## CoPdP (P4/nmm, #129), (100) face, 3.6 Å film
DFT-LDA results
remark: doubtful
average DOS within approximately ±0.2 eV of the Fermi level: 0.713 states/eV per atom

## Mg$_2$CaZnO$_4$ (Pmm2, #25)
r2SCAN meta-GGA results
atomic volume: 10.6 Å³ per atom

## TiRh$_2$Ni (P4/mmm, #123)
r2SCAN meta-GGA results
length of lattice vector a: 3.826 Å
length of lattice vector c: 3.589 Å

## Na$_4$InBr$_5$ (I4/m, #87)
r2SCAN+rVV10 results
atomic volume: 28.0 Å³ per atom

## ScTiNi (P$\bar{6}$2m, #189), (10$\bar{1}$0) face, 9.1 Å film
DFT (PBEsol) results
surface energy per unit area: 2.16 J m⁻²

## ScHfTe4 (P2/m)
DFT-LDA results
average DOS within approximately ±0.4 eV of the Fermi level: 0.400 states/eV per atom

## V$_{15}$Rh (Pm$\bar{3}$m, #221), neutral v$_{\mathrm{V}}$ defect (site 1 of 4), 32-atom cell, Rh-rich
SevenNet-l3i5 (machine-learned potential) results
defect formation enthalpy ΔH$_f$: 2.58 eV

## Zr$_3$Al$_2$O (P4$_1$32, #213)
DFT (PBEsol) results
minimum optical phonon frequency ω$_{min}$ at the Γ point (imaginary modes negative): 121.8 1/cm

## ZrSHBr (R3m, #160)
rVV10 results
elastic tensor component C$_{13}$: 10.32 GPa
elastic tensor component C$_{33}$: 49.12 GPa
elastic tensor component C$_{44}$: 8.48 GPa
ν$_H$: 0.269

## TaMo$_3$C$_2$N$_2$ (P$\bar{6}$m2, #187)
DFT (PBEsol) results
remark: without LO-TO splitting
maximum zone-center phonon frequency (no LO-TO splitting): 708 1/cm

## SrLaIr2Ge4 (Amm2)
HSE06 hybrid DFT results
theoretical energy band gap: 0.00 eV

## Sc$_2$Rh$_4$Pt$_2$B (I4/mmm, #139), (101) face, 4.6 Å film
r2SCAN meta-GGA results
surface energy per unit area: 2.09 J m⁻²

## Ag$_3$Al (C2/c, #15)
DFT-LDA results
average DOS within approximately ±0.2 eV of the Fermi level: 0.271 states/eV per atom

## cubic BAs (F-43m), Pd substituting for B, 1 in 27
r2SCAN+rVV10 results
remark: doubtful: it includes the strain energy of another functional's geometry
ΔE$_{sub}$: 2.56 eV

## CsRbNbVN4 (F-43m)
r2SCAN meta-GGA results
remark: doubtful: the cell and its end members may not have kept one structure
mixing enthalpy with respect to F$\bar{4}$3m CsRbV$_2$N$_4$ and F$\bar{4}$3m CsRbNb$_2$N$_4$: 5.334 meV/atom

## HfCr$_3$C$_2$N$_2$ (P$\bar{1}$, #2)
r2SCAN+rVV10 results
average DOS within approximately ±0.4 eV of the Fermi level: 0.492 states/eV per atom

## Ni$_2$CuTeS$_5$ (Cm, #8)
r2SCAN+rVV10 results
remark: doubtful: it includes the strain energy of another functional's geometry
ΔE$_f$: -0.25 eV atom⁻¹

## BaIrNiSi$_2$ (I$\bar{4}$m2, #119), Pt$_{\mathrm{Ni}}$ defect, 1 in 5
DFT-LDA results
average DOS within approximately ±0.4 eV of the Fermi level: 0.552 states/eV per atom

## Sr$_5$N$_2$Se$_2$ (C2/m, #12)
r2SCAN+D4 results
atomic volume: 26.2 Å³ per atom

## BaPd$_2$P$_4$ (I4/mmm, #139), S$_{\mathrm{P}}$ defect, 1 in 16
BLYP results
average DOS within approximately ±0.4 eV of the Fermi level: 0.272 states/eV per atom

## Mg$_3$PtAl$_3$Ge$_2$ (P$\bar{6}$2m, #189), (10$\bar{1}$0) face, 17.5 Å film
DFT (PBEsol) results
average DOS within approximately ±0.2 eV of the Fermi level: 0.249 states/eV per atom

## MgScSe$_2$ (P$\bar{3}$m1, #164)
r2SCAN meta-GGA results
length of lattice vector a: 3.855 Å
length of lattice vector c: 19.06 Å

## Ba$_2$Cu$_2$Cd$_2$S$_5$ (C2/m, #12), Zn$_{\mathrm{Cu}}$ defect, 1 in 6
r2SCAN meta-GGA results
theoretical max. energy gap near E$_F$: 0.679 eV
theoretical HOMO-LUMO energy gap ΔE$_{HL}$: 0.000 eV
experimental value: undoped Ba2Cu2Cd2S5 (C2/m): band gap = 2.21 eV (UV-vis diffuse reflectance)

## TiMn$_2$Ga$_3$ (Cmmm, #65), (100) face, 3.8 Å film
DFT (PBEsol) results
remark: doubtful
surface energy per unit area: 1.56 J m⁻²

## YZnPS (R$\bar{3}$m, #166), freestanding sheet, 2 layers
HISS results
theoretical energy band gap: 2.16 eV

## HfTiZr$_8$In$_2$ (C2/m, #12)
PET-OMat-S (machine-learned potential) results
bulk elastic modulus: 87 GPa

## ScZr$_2$Al (P4/mmm, #123)
r2SCAN meta-GGA results
average DOS within approximately ±0.4 eV of the Fermi level: 0.957 states/eV per atom

## Sc$_2$RuZn$_2$ (I4/mmm, #139), (110) face, 4.5 Å film
HSE06 hybrid DFT results
remark: doubtful: it includes the strain energy of another functional's geometry
surface energy per unit area: 1.42 J m⁻²

## RuIr$_2$Si$_2$ (P$\bar{3}$m1, #164), (10$\bar{1}$1) face, 11.4 Å film
WC results
E$_{vac}$ − E$_F$: 4.83 eV

## CaFeNiAs2 (I-4m2), (100) surface, 7.9 Å film
DFT (PBEsol) results
remark: not the ground state
net spin moment: 0.28 μB per atom

## MnAl (Pm$\bar{3}$m, #221), Fe$_{\mathrm{Mn}}$ defect, 1 in 16
r2SCAN+rVV10 results
average DOS within approximately ±0.4 eV of the Fermi level: 0.550 states/eV per atom
spin polarization P close to the Fermi level: -37.96 %
total spin moment per cell: 49.94 μB
highest spin moment of any atom: 3.369 μB

## CsAlTe2 (I4/mcm), (101) surface, 13.9 Å film
vdW-DF3-opt2 results
theoretical smallest valence-to-conduction band gap at the same k-point: 2.250 eV